Relaxed structures from a DFT study of interstitial Pt in As2Se3 (C2/m)

They can include metastable forms and reference structures, such as a clean host or a free molecule. Learned potentials proposed many of the starting structures, and made any amorphous part.

A periodic cell (As20PtSe30, charge +2), relaxed in r2SCAN+rVV10 with forces of up to 0.11 eV/Å left:
51
Lattice="-0.8078 0 9.4708 6.8407 -9.333 0.0162 6.8407 9.333 0.0162" pbc="T T T"
Se 5.093 -5.615 0.275
Se 5.09 -1.853 0.28
Se 11.828 -0.014 0.334
Se 4.99 1.877 0.308
Se 5 5.613 0.621
As 9.426 -3.724 1.218
As 2.781 -1.888 1.261
As 9.5 0.015 1.34
As 2.661 1.839 1.308
As 9.613 3.742 1.276
Se 6.996 -7.466 2.714
Se 6.93 -3.74 2.664
Se 6.963 0.032 2.671
Se 7.141 3.812 2.772
Se 7.133 7.347 2.774
Se 3.376 3.732 3.131
Pt 5.198 5.622 3.14
Se 3.619 -3.74 3.24
Se 10.134 -1.859 3.161
Se 3.396 0.086 3.302
Se 10.254 1.768 3.323
As 7.832 -1.887 4.029
As 7.913 -5.534 4.052
As 1.127 0.048 4.09
As 7.972 1.811 4.086
As 8.287 5.581 4.2
As 4.826 -5.613 5.35
As 4.821 -1.857 5.356
As 11.681 0.011 5.392
As 4.854 1.862 5.381
As 4.927 5.607 5.547
Se 9.469 -3.728 6.139
Se 2.604 -1.857 6.287
Se 9.453 3.717 6.306
Se 9.45 -0.079 6.395
Se 2.614 1.95 6.373
Se 5.808 -7.502 6.734
Se 5.788 -3.733 6.722
Se 5.913 3.717 6.743
Se 5.798 0.03 6.751
Se 5.911 7.483 6.756
As 3.411 -3.74 8.076
As 10.156 -1.756 8.17
As 3.391 -0.025 8.183
As 10.231 1.887 8.205
As 3.305 3.631 8.154
Se 7.851 -5.639 9.098
Se 7.854 -1.832 9.102
Se 1.025 -0.092 9.164
Se 7.874 1.962 9.166
Se 7.921 5.594 9.247

A periodic cell (As20PtSe30), relaxed in r2SCAN+rVV10:
51
Lattice="-0.8078 0 9.4708 6.8407 -9.333 0.0162 6.8407 9.333 0.0162" pbc="T T T"
Se 5.071 -5.558 0.337
Se 4.989 -1.861 0.311
Se 5.059 5.586 0.308
Se 11.929 0 0.449
Se 4.985 1.836 0.411
As 9.537 -3.744 1.271
As 2.676 -1.791 1.263
As 2.705 1.965 1.348
As 9.571 3.695 1.284
As 9.618 -0.059 1.356
Se 7.027 3.689 2.39
Se 7.077 -3.695 2.735
Se 7.044 -0.072 2.664
Se 7.005 7.542 2.73
Se 7.034 -7.399 2.848
Se 3.447 -3.739 3.226
Se 10.311 -1.819 3.19
Se 3.449 0.029 3.205
Se 3.46 3.758 3.168
Se 10.186 1.856 3.264
As 7.983 5.555 3.747
As 7.891 1.895 3.93
As 8.076 -5.557 4.1
As 8.068 -1.848 4.059
As 1.264 0.081 4.149
As 5.167 6.062 5.26
As 4.743 -5.512 5.366
As 4.787 -1.882 5.357
As 11.731 0.183 5.469
As 4.895 1.832 5.493
Pt 7.062 4.719 5.771
Se 9.835 -3.748 6.282
Se 2.565 -1.872 6.296
Se 2.603 1.862 6.26
Se 9.486 0.035 6.355
Se 9.339 3.669 6.445
Se 5.841 -7.283 6.74
Se 5.776 -3.724 6.708
Se 5.808 -0.105 6.727
Se 5.951 7.767 6.826
Se 5.907 3.215 7.243
As 10.258 -1.855 8.122
As 3.329 -3.734 8.177
As 3.314 -0.014 8.15
As 3.459 3.782 8.181
As 10.275 1.839 8.312
Se 7.937 -1.868 9.101
Se 1.02 0.008 9.146
Se 7.853 -5.561 9.212
Se 7.955 1.84 9.217
Se 7.858 5.598 9.174

A periodic cell (As20PtSe30), relaxed in r2SCAN+rVV10:
51
Lattice="-0.8078 0 9.4708 6.8407 -9.333 0.0162 6.8407 9.333 0.0162" pbc="T T T"
Se 5.066 1.782 0.258
Se 4.88 -5.668 0.366
Se 4.964 -2.009 0.365
Se 11.804 0.048 0.357
Se 5.058 5.57 0.457
As 2.709 1.845 1.157
As 2.646 -1.746 1.311
As 9.565 -3.828 1.385
As 9.185 -0.112 1.392
As 9.41 3.762 1.351
Se 6.912 -0.199 2.456
Se 6.989 -3.932 2.593
Se 7.068 -7.479 2.651
Se 7.024 7.589 2.758
Se 7.018 3.823 2.921
Se 3.41 -3.703 3.126
Se 3.445 -0.02 3.096
Se 10.286 1.787 3.2
Se 3.445 3.709 3.154
Se 10.034 -1.946 3.274
As 7.707 -1.931 3.922
As 8.016 -5.646 4.011
As 1.22 0.059 4.045
As 8.101 5.831 4.181
As 8.336 2.373 4.353
As 4.809 -5.703 5.23
As 5.197 2.265 5.186
As 4.804 -2.02 5.426
As 11.561 0.007 5.367
As 4.875 5.749 5.421
Pt 7.052 0.882 5.692
Se 9.329 3.789 6.086
Se 2.527 -1.897 6.215
Se 3.008 1.797 6.221
Se 9.489 -3.771 6.344
Se 9.315 -0.168 6.425
Se 5.7 -7.497 6.659
Se 5.721 -3.95 6.665
Se 5.823 7.599 6.74
Se 5.969 3.995 6.755
Se 5.857 -0.623 7.134
As 3.425 0.068 8.062
As 3.411 3.761 8.067
As 3.262 -3.743 8.335
As 10.026 1.705 8.296
As 10.236 -1.902 8.378
Se 7.943 -5.647 9.024
Se 0.995 0.041 9.109
Se 7.891 -1.99 9.197
Se 7.702 1.789 9.23
Se 7.775 5.546 9.197

A periodic cell (As20PtSe30, charge +1, net moment 1 μB), relaxed in r2SCAN+rVV10:
51
Lattice="-0.8078 0 9.4708 6.8407 -9.333 0.0162 6.8407 9.333 0.0162" pbc="T T T"
Se 5.099 -1.867 0.334
Se 11.975 -0.008 0.301
Se 4.894 1.97 0.277
Se 5.033 5.615 0.281
Se 5.257 -5.634 0.378
Pt 7.577 -6.576 1.033
As 9.542 -3.636 1.25
As 2.764 -2.049 1.199
As 2.666 1.447 1.163
As 9.583 0.019 1.334
As 9.655 3.655 1.392
Se 7.155 3.717 2.605
Se 7.011 7.38 2.579
Se 7.147 0.058 2.661
Se 7.15 -3.681 2.895
Se 6.784 -7.461 3.132
Se 3.446 -3.68 3.22
Se 10.339 -1.852 3.18
Se 3.289 0.02 3.192
Se 10.301 1.896 3.349
Se 3.567 3.732 3.35
As 1.03 -0.13 4.014
As 8.001 5.607 3.99
As 8.111 -1.796 4.103
As 8.018 1.885 4.088
As 8.278 -5.402 4.411
As 4.78 5.527 5.192
As 4.892 -1.804 5.335
As 4.772 1.923 5.274
As 4.85 -5.621 5.356
As 11.668 -0.011 5.448
Se 9.407 -3.663 6.181
Se 2.689 -1.893 6.343
Se 2.567 1.835 6.291
Se 9.457 0.063 6.371
Se 9.514 3.779 6.355
Se 5.791 3.732 6.59
Se 5.874 -3.655 6.671
Se 5.822 0.025 6.731
Se 5.832 -7.464 6.756
Se 5.743 7.429 6.78
As 3.511 -3.749 8.086
As 3.472 -0.083 8.07
As 3.294 3.731 8.067
As 10.353 -1.808 8.216
As 10.324 1.859 8.194
Se 7.728 -5.171 8.784
Se 1.069 -0.187 9
Se 7.984 5.485 9.149
Se 7.959 1.895 9.226
Se 7.885 -1.775 9.291

A periodic cell (As20PtSe30, charge +3, net moment 1 μB), relaxed in r2SCAN+rVV10 with forces of up to 0.10 eV/Å left:
51
Lattice="-0.8078 0 9.4708 6.8407 -9.333 0.0162 6.8407 9.333 0.0162" pbc="T T T"
Se 11.894 -0.123 0.198
Se 5.049 5.704 0.182
Se 5.079 -5.686 0.268
Se 5.182 -1.869 0.273
Se 5.074 1.947 0.272
As 9.451 -3.682 1.337
As 9.447 -0.074 1.342
As 2.726 1.976 1.318
As 9.569 3.613 1.334
As 2.944 -1.871 1.369
Se 7.108 -7.487 2.623
Se 7.113 3.741 2.625
Se 7.11 7.459 2.638
Se 7.136 -3.745 2.675
Se 7.141 0.001 2.668
Se 10.301 -1.87 3.104
Se 10.276 1.885 3.135
Se 3.431 3.706 3.113
Se 3.496 -3.76 3.309
Se 3.488 0.023 3.303
As 8.013 -5.632 4.031
As 1.217 0.025 4.013
As 8.016 1.884 4.029
As 8.062 5.564 4.027
As 8.148 -1.877 4.158
As 4.8 -1.872 5.299
As 4.899 -5.626 5.406
As 11.695 0.022 5.421
As 4.911 1.883 5.416
As 4.863 5.568 5.403
Se 9.429 -3.762 6.121
Se 9.424 0.019 6.134
Se 2.633 -1.872 6.328
Se 2.65 1.883 6.303
Se 9.483 3.705 6.324
Se 5.807 -7.486 6.803
Se 5.788 -3.744 6.773
Se 5.791 0.002 6.777
Se 5.802 3.748 6.818
Se 5.81 7.46 6.794
As 3.467 -3.679 8.102
As 9.973 -1.871 8.073
As 3.462 -0.067 8.098
As 10.192 1.981 8.123
As 3.344 3.608 8.116
Se 7.838 -5.684 9.17
Se 7.73 -1.872 9.165
Se 1.026 -0.117 9.237
Se 7.845 1.944 9.174
Se 7.865 5.701 9.252
Pt 6.055 7.459 9.45

A periodic cell (As20PtSe30, charge +2), relaxed in r2SCAN+rVV10 with forces of up to 0.11 eV/Å left:
51
Lattice="-0.8078 0 9.4708 6.8407 -9.333 0.0162 6.8407 9.333 0.0162" pbc="T T T"
Se 5.018 -5.674 0.286
Se 11.773 -0.014 0.275
Se 5.02 -1.921 0.416
Se 5.009 1.889 0.412
Se 4.959 5.703 0.351
As 9.46 -3.724 1.286
As 2.692 2 1.285
As 2.727 -1.953 1.368
As 9.449 -0.057 1.412
As 9.47 3.689 1.352
Se 6.928 -7.455 2.696
Se 6.994 -3.787 2.735
Se 7.061 -0.017 2.789
Se 7.123 3.737 2.779
Se 6.99 7.459 2.798
Se 3.373 3.67 3.081
Se 3.435 -3.652 3.159
Se 10.202 -1.938 3.184
Se 10.294 1.822 3.222
Se 3.408 0.033 3.359
As 1.095 0.034 3.943
As 7.97 -5.613 4.067
As 7.987 -1.917 4.129
As 8.085 1.83 4.175
As 8.046 5.572 4.184
As 4.843 -5.503 5.332
As 11.438 -0.067 5.32
As 4.773 -1.677 5.356
As 5.184 1.936 5.514
As 4.901 5.535 5.468
Se 9.448 -3.852 6.24
Se 9.442 3.801 6.176
Se 9.252 -0.042 6.253
Pt 0.849 0.086 6.348
Se 2.871 1.89 6.303
Se 2.505 -1.837 6.359
Se 5.743 -7.66 6.69
Se 5.761 -3.67 6.689
Se 5.949 -0.023 6.791
Se 5.703 7.463 6.765
Se 5.97 3.815 6.916
As 3.37 3.736 8.117
As 3.365 -3.769 8.238
As 10.081 -1.898 8.213
As 10.086 1.805 8.248
As 3.46 0.047 8.291
Se 1.037 0.037 8.871
Se 7.887 -5.639 9.109
Se 7.746 -1.892 9.201
Se 7.794 1.878 9.224
Se 7.861 5.596 9.267

A periodic cell (As20PtSe30, charge +2), relaxed in r2SCAN+rVV10:
51
Lattice="-0.8078 0 9.4708 6.8407 -9.333 0.0162 6.8407 9.333 0.0162" pbc="T T T"
Se 11.895 -0.001 0.181
Se 5.203 -2.047 0.262
Se 5.02 1.942 0.333
Se 4.97 5.544 0.291
Se 5.101 -5.761 0.576
As 2.803 -1.816 1.237
As 2.749 1.876 1.346
As 9.466 -3.826 1.385
As 9.279 -0.121 1.35
As 9.557 3.639 1.467
Se 7.123 7.521 2.431
Se 7.04 -0.148 2.466
Se 7.03 -7.572 2.675
Se 7.006 -3.827 2.713
Se 7.038 3.82 2.753
Se 3.495 -0.044 3.034
Se 3.345 3.638 3.195
Se 10.194 -1.895 3.308
Se 3.345 -3.759 3.557
Se 10.313 1.978 3.593
As 1.207 -0.084 3.924
As 7.887 -1.857 3.967
As 7.878 -5.663 4.1
As 7.784 5.721 4.054
As 8.04 2.285 4.473
As 5.083 -6.041 5.02
As 11.657 -0.183 5.414
As 4.831 1.905 5.434
As 4.693 5.59 5.36
As 5.277 -1.566 5.476
Pt 3.79 -4.266 6.051
Se 2.908 -1.84 6.224
Se 9.294 -3.755 6.285
Se 2.568 1.691 6.328
Se 8.488 3.875 6.255
Se 9.394 -0.02 6.381
Se 5.809 -7.664 6.688
Se 6.146 -3.41 6.676
Se 5.582 3.772 6.834
Se 5.773 7.347 6.762
Se 5.992 0.298 6.889
As 3.462 0.063 8.142
As 3.194 3.789 8.141
As 10.203 -1.907 8.232
As 10.131 1.658 8.154
As 3.584 -3.996 8.541
Se 1.144 -0.149 9.097
Se 8.077 5.395 9.12
Se 7.736 -5.563 9.237
Se 7.845 -1.857 9.219
Se 7.831 1.837 9.305

A periodic cell (As20PtSe30, charge +1, net moment 1 μB), relaxed in r2SCAN+rVV10 with forces of up to 0.13 eV/Å left:
51
Lattice="-0.8078 0 9.4708 6.8407 -9.333 0.0162 6.8407 9.333 0.0162" pbc="T T T"
Se 5.101 1.874 0.317
Se 5.035 -5.597 0.353
Se 5.085 -1.886 0.368
Se 11.868 0.011 0.507
Se 5.058 5.635 0.454
As 2.757 1.82 1.323
As 9.531 3.763 1.344
As 9.467 -3.713 1.382
As 2.783 -1.882 1.365
As 9.466 0.089 1.455
Se 7.064 -4.109 2.619
Se 6.987 0.338 2.616
Se 7.164 -7.553 2.728
Se 7.087 3.832 2.703
Se 7.108 7.469 2.71
Se 3.463 -3.746 3.205
Se 10.268 1.892 3.231
Se 10.019 -1.833 3.289
Se 3.49 -0.031 3.253
Se 3.555 3.72 3.313
As 7.682 -1.867 3.9
As 8.077 -5.696 4.125
As 1.216 -0.057 4.086
As 7.992 1.955 4.093
As 8.043 5.637 4.084
As 4.707 2.113 5.195
As 4.922 -5.667 5.418
As 4.704 -1.869 5.356
As 4.813 5.764 5.385
As 11.712 -0.013 5.458
Pt 7.809 -1.858 6.321
Se 2.629 1.902 6.343
Se 9.537 3.707 6.332
Se 9.396 -3.774 6.356
Se 2.537 -1.864 6.364
Se 9.415 0.091 6.361
Se 5.819 3.876 6.575
Se 5.846 -3.663 6.74
Se 5.87 -0.152 6.661
Se 5.88 -7.523 6.76
Se 5.808 7.522 6.841
As 3.357 -3.723 8.187
As 3.454 -0.04 8.188
As 10.203 1.907 8.294
As 3.4 3.714 8.264
As 10.312 -1.838 8.469
Se 7.933 -5.644 9.194
Se 1.143 0.017 9.183
Se 7.883 1.905 9.167
Se 7.908 5.614 9.191
Se 7.849 -1.893 9.277

A periodic cell (As20PtSe30), relaxed in r2SCAN+rVV10 with forces of up to 0.10 eV/Å left:
51
Lattice="-0.8078 0 9.4708 6.8407 -9.333 0.0162 6.8407 9.333 0.0162" pbc="T T T"
Se 5.047 -1.855 0.323
Se 11.881 -0.024 0.292
Se 4.972 1.855 0.305
Se 5.059 -5.623 0.412
Se 4.969 5.558 0.397
As 2.701 -1.93 1.267
As 9.505 -0.032 1.261
As 2.655 1.923 1.261
As 9.593 3.652 1.339
As 9.53 -3.657 1.355
Se 7.017 7.401 2.393
Se 6.992 -7.408 2.718
Se 7.08 0.02 2.732
Se 7.039 3.641 2.684
Se 7.024 -3.688 2.842
Se 3.345 -3.755 3.22
Se 10.292 -1.861 3.169
Se 3.429 -0.022 3.21
Se 10.313 1.897 3.164
Se 3.441 3.74 3.192
As 1.124 -0.059 3.724
As 7.9 5.604 3.941
As 8.071 -1.847 4.094
As 8.084 1.867 4.069
As 8.099 -5.532 4.166
As 11.981 0.443 5.263
As 4.85 -5.432 5.435
As 4.734 -1.795 5.365
As 4.777 1.829 5.354
As 4.876 5.542 5.473
Pt 0.2 -0.893 5.746
Se 9.423 -3.764 6.254
Se 9.808 -0.037 6.261
Se 2.551 1.841 6.287
Se 9.443 3.758 6.316
Se 2.479 -1.942 6.417
Se 5.814 -3.572 6.731
Se 5.767 -0.009 6.705
Se 5.794 3.61 6.715
Se 5.912 -7.18 6.813
Se 5.884 6.927 7.225
As 10.229 1.851 8.107
As 3.295 3.688 8.138
As 10.28 -1.844 8.19
As 3.307 -0.022 8.176
As 3.401 -3.774 8.283
Se 0.999 -0.016 9.146
Se 7.904 1.842 9.096
Se 7.844 -5.612 9.151
Se 7.83 -1.853 9.205
Se 7.923 5.557 9.209

A periodic cell (As20PtSe30, charge -2), relaxed in r2SCAN+rVV10:
51
Lattice="-0.8078 0 9.4708 6.8407 -9.333 0.0162 6.8407 9.333 0.0162" pbc="T T T"
Se 5.141 -1.86 0.111
Se 5.005 -5.496 0.23
Se 11.91 0.122 0.275
Se 4.994 5.493 0.29
Se 5.033 1.799 0.366
As 2.731 1.937 1.319
As 9.533 3.754 1.251
As 9.612 -3.672 1.364
As 2.704 -1.899 1.409
As 9.636 -0.068 1.429
Se 6.928 -3.76 2.702
Se 10.856 -1.865 2.737
Se 7.128 -7.463 2.837
Se 7.242 -0.143 2.797
Se 7.159 3.649 2.832
Se 7.375 7.517 2.776
Se 3.471 3.794 3.108
Se 3.586 -3.765 3.235
Se 3.634 0.043 3.294
Se 10.413 1.815 3.349
As 8.037 -5.569 4.051
As 8.157 1.815 4.181
As 8.174 5.534 4.22
As 7.566 -2.06 4.328
As 1.453 0.04 4.277
Pt 9.884 -2.782 4.758
As 4.608 -5.632 5.225
As 5.355 5.824 5.188
As 4.736 -1.775 5.301
As 4.738 1.945 5.338
As 11.683 -0.011 5.473
Se 2.475 -1.805 6.246
Se 2.487 1.95 6.17
Se 9.264 3.726 6.213
Se 9.409 -0.034 6.405
Se 5.761 -7.445 6.672
Se 5.524 -3.748 6.747
Se 5.738 0.11 6.686
Se 5.654 3.907 6.726
Se 8.902 -3.706 6.772
Se 5.975 7.531 6.812
As 3.361 -3.678 8.095
As 3.266 3.818 8.087
As 10.113 -1.914 8.157
As 10.146 1.82 8.19
As 3.347 0.011 8.258
Se 7.851 1.964 9.144
Se 7.898 -1.732 9.218
Se 7.817 -5.683 9.252
Se 1.042 -0.069 9.261
Se 7.75 5.626 9.408

A periodic cell (As40PtSe60, charge -2), relaxed in r2SCAN+rVV10:
101
Lattice="-13.6814 0 -0.0324 -6.0329 9.333 -9.487 -6.0329 -9.333 -9.487" pbc="T T T"
Se -13.819 0.022 -18.591
As -16.102 -0.095 -17.652
Se -18.693 -0.196 -16.293
Se -11.799 -1.861 -16.192
Se -11.819 1.914 -16.144
Se -15.399 -1.898 -15.844
Se -22.258 0.023 -15.811
Se -15.502 1.771 -15.824
As -17.798 1.704 -14.996
As -17.642 -1.925 -14.898
As -10.8 -3.738 -14.843
As -10.776 0.013 -14.796
As -10.789 3.766 -14.833
As -14.337 4.006 -13.875
As -20.984 -1.912 -13.634
As -13.984 -3.768 -13.52
As -13.941 -0.011 -13.481
As -20.832 1.805 -13.472
Pt -18.671 4.721 -13.411
Se -9.48 -5.63 -12.65
Se -9.537 -1.876 -12.674
Se -16.236 -0.038 -12.657
Se -9.451 1.859 -12.654
Se -16.441 3.716 -12.653
Se -9.063 5.583 -12.699
Se -16.246 -3.739 -12.633
Se -13.186 5.646 -12.38
Se -19.933 -3.717 -12.266
Se -13.017 -5.635 -12.175
Se -13.017 -1.958 -12.163
Se -19.956 -0.145 -12.2
Se -13.052 1.715 -12.062
Se -19.827 3.301 -11.794
As -8.595 3.795 -10.889
As -8.616 7.464 -10.881
As -8.66 -7.45 -10.783
As -15.562 -1.882 -10.823
As -15.381 1.803 -10.824
As -15.604 5.614 -10.848
As -15.536 -5.621 -10.74
As -8.806 -3.745 -10.71
As -8.731 -0.032 -10.719
Se -17.884 -1.875 -9.881
Se -11.067 3.765 -9.862
Se -10.953 7.42 -9.95
Se -10.994 -7.489 -9.85
Se -17.859 -5.608 -9.826
Se -11.117 -3.805 -9.838
Se -11.099 -0.055 -9.8
Se -17.88 1.845 -9.789
Se -17.911 5.613 -9.813
Se -14.708 -7.524 -9.17
Se -7.858 -5.594 -9.176
Se -14.696 0.042 -9.164
Se -14.667 3.753 -9.219
Se -7.795 5.57 -9.178
Se -14.697 7.455 -9.229
Se -14.669 -3.718 -9.092
Se -7.981 -1.871 -9.07
Se -7.894 1.816 -9.084
As -17.012 3.664 -8.255
As -10.16 5.576 -8.315
As -17.011 -7.451 -8.156
As -10.272 -5.73 -8.245
As -16.992 -3.71 -8.159
As -17.046 0.022 -8.233
As -10.201 1.996 -8.202
As -17.021 7.463 -8.175
As -10.385 -1.72 -8.117
Se -12.716 -6.045 -7.067
Se -5.824 -3.757 -6.763
Se -12.891 -1.372 -6.786
Se -5.877 0.011 -6.793
Se -5.81 3.728 -6.757
Se -12.655 5.632 -6.791
Se -12.725 2.074 -6.722
Se -16.35 -1.833 -6.382
Se -9.416 3.732 -6.391
Se -16.221 -5.567 -6.341
Se -9.537 0.029 -6.329
Se -16.288 1.844 -6.348
Se -16.231 5.591 -6.305
Se -9.333 -3.826 -6.083
As -11.806 -3.843 -6.034
As -4.883 -1.852 -5.441
As -11.797 0.2 -5.387
As -4.849 1.866 -5.421
As -11.662 3.835 -5.421
As -14.503 -3.223 -4.364
As -8.143 -1.784 -4.141
As -14.815 0.165 -4.062
As -8.024 1.881 -4.055
As -14.902 3.796 -4.129
Se -10.352 -1.837 -3.19
Se -10.264 1.931 -3.152
Se -3.401 -0.002 -3.139
Se -13.74 -1.587 -2.704
Se -7.078 0.029 -2.695
Se -13.849 1.999 -2.72
As -9.578 -0.027 -1.35
Se -11.881 -0.011 -0.284

A periodic cell (As20PtSe30, charge -1, net moment 1 μB), relaxed in r2SCAN+rVV10:
51
Lattice="-0.8078 0 9.4708 6.8407 -9.333 0.0162 6.8407 9.333 0.0162" pbc="T T T"
Se 5.015 -5.494 0.224
Se 5.094 -1.854 0.159
Se 11.896 0.132 0.296
Se 5.008 5.49 0.296
Se 5.037 1.806 0.362
As 9.613 -3.672 1.35
As 2.735 1.942 1.335
As 9.537 3.747 1.26
As 2.679 -1.889 1.384
As 9.618 -0.052 1.406
Se 6.974 -3.754 2.655
Se 10.844 -1.854 2.726
Se 7.129 -7.454 2.816
Se 7.248 -0.15 2.775
Se 7.173 3.663 2.837
Se 7.335 7.494 2.791
Se 3.466 3.799 3.113
Se 3.595 -3.767 3.222
Se 3.61 0.04 3.29
Se 10.408 1.809 3.346
As 8.037 -5.571 4.052
As 8.16 1.832 4.195
As 8.217 5.546 4.218
As 7.591 -2.05 4.277
As 1.42 0.043 4.264
Pt 9.907 -2.782 4.749
As 4.634 -5.627 5.242
As 5.362 5.811 5.238
As 4.691 -1.784 5.302
As 4.731 1.93 5.323
As 11.694 -0.011 5.478
Se 2.464 -1.806 6.247
Se 2.484 1.95 6.169
Se 9.277 3.723 6.216
Se 9.426 -0.038 6.401
Se 5.753 -7.448 6.699
Se 5.548 -3.734 6.739
Se 5.718 0.096 6.683
Se 5.66 3.902 6.746
Se 8.929 -3.703 6.768
Se 5.937 7.523 6.864
As 3.367 -3.691 8.115
As 3.279 3.816 8.098
As 10.114 -1.911 8.168
As 10.145 1.822 8.182
As 3.341 0.021 8.261
Se 7.834 -5.68 9.236
Se 7.884 -1.735 9.209
Se 7.843 1.944 9.155
Se 1.026 -0.07 9.269
Se 7.777 5.608 9.366

A periodic cell (As20PtSe30, charge +3, net moment 1 μB), relaxed in r2SCAN+rVV10:
51
Lattice="-0.8078 0 9.4708 6.8407 -9.333 0.0162 6.8407 9.333 0.0162" pbc="T T T"
Pt 6.841 -3.733 0.021
Se 5.03 -5.488 0.233
Se 5.029 -1.982 0.235
Se 11.882 0.08 0.34
Se 5.041 1.79 0.324
Se 5.152 5.6 0.337
As 9.755 -3.733 1.449
As 2.586 -1.927 1.377
As 9.543 0.116 1.388
As 2.698 1.752 1.371
As 9.432 3.796 1.396
Se 7.077 -7.459 2.679
Se 7.082 -3.734 2.679
Se 7.079 -0.009 2.678
Se 7.114 3.73 2.723
Se 7.115 7.469 2.72
Se 3.438 -3.732 3.144
Se 3.408 0.026 3.167
Se 10.249 1.841 3.186
Se 3.455 3.709 3.347
Se 10.296 -1.845 3.365
As 8.024 -5.63 4.074
As 8.024 -1.837 4.075
As 1.149 0.02 4.068
As 7.989 1.844 4.083
As 8.12 5.598 4.208
As 4.791 5.601 5.367
As 4.836 -5.631 5.46
As 4.836 -1.834 5.46
As 11.724 0.017 5.482
As 4.882 1.85 5.465
Se 2.563 -1.839 6.166
Se 9.404 3.708 6.18
Se 9.451 -3.736 6.394
Se 9.463 0.017 6.373
Se 2.622 1.848 6.36
Se 5.791 -3.732 6.843
Se 5.764 3.728 6.837
Se 5.767 7.47 6.833
Se 5.782 -7.457 6.864
Se 5.782 -0.009 6.865
As 3.107 -3.734 8.112
As 10.262 -1.936 8.176
As 3.32 0.115 8.163
As 10.158 1.748 8.178
As 3.425 3.8 8.164
Se 0.976 0.072 9.208
Se 7.819 1.79 9.224
Se 7.71 5.599 9.222
Se 7.835 -5.493 9.299
Se 7.835 -1.97 9.301

A periodic cell (As40PtSe60, charge +4), relaxed in r2SCAN+rVV10:
101
Lattice="-13.6814 0 -0.0324 -6.0329 9.333 -9.487 -6.0329 -9.333 -9.487" pbc="T T T"
Se -13.893 0.027 -18.649
As -16.249 -0.009 -17.682
Se -11.872 -1.87 -16.253
Se -11.817 1.846 -16.296
Se -18.669 -0.023 -16.236
Se -22.281 0.01 -15.889
Se -15.431 -1.878 -15.768
Se -15.42 1.87 -15.793
As -10.808 3.687 -14.969
As -10.847 -3.734 -14.899
As -17.691 -1.88 -14.874
As -10.858 -0.028 -14.908
As -17.638 1.815 -14.833
As -14.155 -3.728 -13.716
As -14.143 0.051 -13.672
As -20.924 1.896 -13.598
As -14.091 3.747 -13.634
As -20.975 -1.82 -13.54
Se -9.543 -5.639 -12.72
Se -16.336 -3.739 -12.678
Se -9.546 -1.839 -12.73
Se -16.362 -0.005 -12.714
Se -16.351 3.745 -12.74
Se -9.5 1.858 -12.618
Se -9.482 5.598 -12.605
Se -13.113 1.889 -12.271
Se -19.909 3.737 -12.253
Se -13.198 -5.61 -12.21
Se -13.206 -1.849 -12.222
Se -19.965 0.021 -12.212
Se -13.109 5.603 -12.227
Se -19.958 -3.735 -12.11
As -15.489 -5.586 -10.913
As -15.496 -1.899 -10.924
As -15.548 5.605 -10.889
As -8.776 -7.604 -10.829
As -8.967 -3.74 -10.848
As -8.774 0.125 -10.842
As -15.533 1.876 -10.824
As -8.702 3.789 -10.751
As -8.698 7.407 -10.742
Se -17.889 1.841 -9.858
Se -17.918 5.606 -9.891
Se -11.096 -7.509 -9.787
Se -17.936 -5.51 -9.777
Se -17.937 -1.964 -9.785
Se -11.099 0.035 -9.799
Se -11.041 3.754 -9.805
Se -11.04 7.449 -9.796
Se -11.184 -3.739 -9.748
Pt -19.714 -3.733 -9.529
Se -14.565 -3.727 -9.271
Se -14.65 -7.502 -9.22
Se -7.811 -5.502 -9.237
Se -7.812 -1.958 -9.245
Se -14.654 0.044 -9.233
Se -7.865 1.827 -9.174
Se -14.708 3.751 -9.225
Se -14.707 7.446 -9.215
Se -7.831 5.594 -9.129
As -17.051 3.793 -8.277
As -17.047 7.411 -8.27
As -16.975 -7.591 -8.178
As -16.782 -3.726 -8.171
As -16.974 0.138 -8.191
As -10.216 1.873 -8.202
As -10.255 -5.569 -8.096
As -10.261 -1.879 -8.107
As -10.2 5.595 -8.132
Se -5.79 -3.731 -6.914
Se -12.541 -5.618 -6.797
Se -12.548 -1.855 -6.81
Se -5.796 0.022 -6.824
Se -12.647 1.882 -6.767
Se -5.843 3.737 -6.774
Se -12.639 5.597 -6.795
Se -16.259 1.856 -6.412
Se -16.266 5.602 -6.414
Se -16.203 -5.626 -6.292
Se -9.41 -3.727 -6.343
Se -16.207 -1.828 -6.303
Se -9.403 0 -6.317
Se -9.406 3.734 -6.287
As -4.785 -1.814 -5.499
As -11.626 0.043 -5.369
As -4.837 1.891 -5.436
As -11.669 3.735 -5.398
As -11.588 -3.739 -5.301
As -8.09 1.825 -4.163
As -14.899 -3.732 -4.119
As -8.047 -1.867 -4.136
As -14.879 -0.024 -4.096
As -14.932 3.68 -4.036
Se -10.31 -1.867 -3.247
Se -10.313 1.868 -3.215
Se -3.457 0.01 -3.121
Se -13.871 -1.87 -2.758
Se -7.069 -0.015 -2.766
Se -13.921 1.845 -2.708
As -9.5 -0.005 -1.33
Se -11.851 0.039 -0.359
